1. In3GaN4 (P-43m): HSEsol theoretical minimum vertical band gap 0.776 eV
2. baddeleyite-type HfO2, -1% biaxial strain parallel to (100): LDA (VWN) (remark: doubtful) directional harmonic mean hole mass ⟨1/m_h*⟩⁻¹ 2.608 mₑ
3. SnGeSi2O8 (Pm, No. 6), -2% biaxial strain parallel to (010): DFT-PBE theoretical E_g 2.29 eV
4. Ba2ZrTiO6 (Fm-3m), +0.5% uniaxial strain along [110]: DFT (r2SCAN) average volume per atom 13.8 Å³/atom
5. InGaAlAs3 (P3m1, No. 156): PET-OMat-S (machine-learned potential) heat of formation -0.32 eV/atom
6. Ag3Cu3Sn2 (Amm2), +2% biaxial strain in the (010) plane: PET-OMat-S (machine-learned potential) average volume per atom 17.5 Å³/atom
7. GeSe2, ultrathin sheet, in the HfSe2 lattice: DFT (r2SCAN) theoretical minimum vertical band gap 0.730 eV
8. ScSbSe2Te, ultrathin sheet: DFT-PBEsol a 3.994 Å, average nearest-neighbour interatomic distance 2.784 Å, vertical distance between the top and bottom atoms 6.616 Å
9. Ruddlesden-Popper Ba2ZrO4 (I4/mmm): DFT-PBE crystallographic density D_x 5.909 g/cm3, average nearest-neighbour interatomic distance 2.273 Å, a 4.218 Å, unit-cell parameter c 13.58 Å, mean distance d_avg of the 6 nearest atoms from the Zr site 2.114 Å; vs measured: a = 4.205, c = 13.587 Å (diffraction)
10. PbTiBr6 (R3, No. 146): PBE+D3(BJ) average volume per atom 31.8 Å³/atom
11. Cs2GeI6 (Fm-3m): PW91 (remark: without LO-TO splitting) highest optical phonon frequency at Γ 149 cm-1
12. HfVTi2O8 (Cmmm, No. 65), -0.8% axial strain in the [100] direction: SevenNet-0 (machine-learned potential) strain energy E_s 0.720 meV/atom, uniaxial stress (tension positive) -2.582 GPa
13. RbMnB3F12 (Cm): PBE+U a 8.225 Å, b-axis length 10.12 Å, unit-cell parameter c 6.642 Å, lattice parameter β (conventional cell) 90.20 °
14. AlVGe2 (R3m, No. 160): DFT (LDA) (remark: doubtful) density of states within about 0.2 eV of the Fermi energy 0.686 states/eV per atom
15. Si8CGe7 (C2), +0.75% biaxial strain in the (001) plane: DFT (r2SCAN) directional harmonic mean hole mass ⟨1/m_h*⟩⁻¹ 0.206 mₑ
16. AsRuO3 (R3m), -0.8% biaxial strain in the (0001) plane: PET-MAD-S 1.6 (machine-learned potential) strain energy E_s 1.021 meV/atom, average in-plane stress (σ_xx + σ_yy)/2 (tensile > 0) -1.513 GPa
17. Tl4C3 (R-3m, No. 166): PET-OMat-S (machine-learned potential) C44 20.46 GPa, polycrystalline Poisson's ratio ν (Hill average) 0.305, longitudinal wave velocity of the polycrystalline aggregate 3.140 km s⁻¹, speed of sound (shear waves, polycrystal) 1.663 km s⁻¹, Debye temperature from elastic constants 204.2 K
18. cubic SrF2, +1.2% biaxial strain parallel to (110): HSE06@PBE theoretical E_g 9.00 eV
19. Ga6AlP4As3 (R3m): GFN1-xTB (tight binding) incompressibility 64 GPa
20. Pb2SSe (R-3m): LAK (remark: doubtful: it includes the strain energy of another functional's geometry) heat of formation -0.74 eV/atom
21. Fe (Fm-3m, No. 225): SCAN density of states within about 0.2 eV of the Fermi energy 0.819 states/eV per atom, mean Fermi velocity ⟨v_F⟩ 4.333 10⁵ m/s, spin polarization around the Fermi energy -67.12 %
22. Cd8SSeTe6 (Pmm2, No. 25), +0.5% biaxial strain parallel to (100): HSE06@PBE theoretical E_g 1.10 eV
23. Hf3Zr3O2 (C2): DFT-PBEsol (remark: doubtful) shortest O–neighbor distance in the first coordination shell 2.215 Å
24. Cd2SeS (P-4m2), +1.5% biaxial strain in the (001) plane: DFT-PBE average volume per atom 27.9 Å³/atom
25. MgCdTe2 (P-4m2, No. 115): DFT-PBE theoretical E_g 1.37 eV
26. Co3Ni2Si10 (C2/m, No. 12), +1% axial strain in the [001] direction: DFT-PBE theoretical E_g 0.00 eV
27. WTiO4 (P21/c): PET-MAD-S 1.6 (machine-learned potential) average volume per atom 10.9 Å³/atom
28. Li4NbCu3O8 (C2/m): HSEsol maximum local spin moment 0.991 μB
29. Cu2InAlO4 (P-3m1, No. 164): GW (G0W0 from PBE) theoretical E_g 1.84 eV
30. Ga6BSi2 (P-62m): DFT-PBEsol (remark: doubtful) density of states at the Fermi level 0.422 states/eV per atom
31. In4Al2P5Sb (Pm, No. 6), -4.5% axial strain in the [001] direction: HSE06@PBE theoretical E_g 1.14 eV
32. Mo2Se3Te (P3m1, No. 156), -2.4% axial strain in the [11-20] direction: PBE+D3(BJ) average transverse strain 0.434 %